DFT results

PS4Tl3 (space group Pnma) (geometry optimized at the r²SCAN+rVV10 level) was studied in PBEsol-1/2, where its theoretical band-gap energy equals 2.96 eV. In experiments on it, the band gap is 2.2 eV (from P K emission and absorption edges, error 0.3 eV, X-ray emission and absorption).

Within B3LYP, chalcopyrite AgInTe2 is found to have a theoretical band-gap energy of 1.03 eV. Experiment gives it a band gap of 0.95 eV (300 K, thermal gap).

Ruddlesden-Popper Ba3S7Zr2 (space group P42/mnm) was studied in rev-vdW-DF2, where its theoretical band-gap energy equals 0.80 eV. In the lab, it shows a band gap of 1.28 eV (single crystal, 295 K, photoluminescence peak).

Within DD-r2SCANH with spin-orbit coupling, paraelectric ISSb (space group Pnma) (geometry optimized at the r²SCAN+rVV10 level) is found to have a theoretical band-gap energy of 2.18 eV. Measurements on it find a band gap of 1.89 eV (paraelectric orthorhombic Pnma, single crystal, 300 K, optical absorption spectroscopy).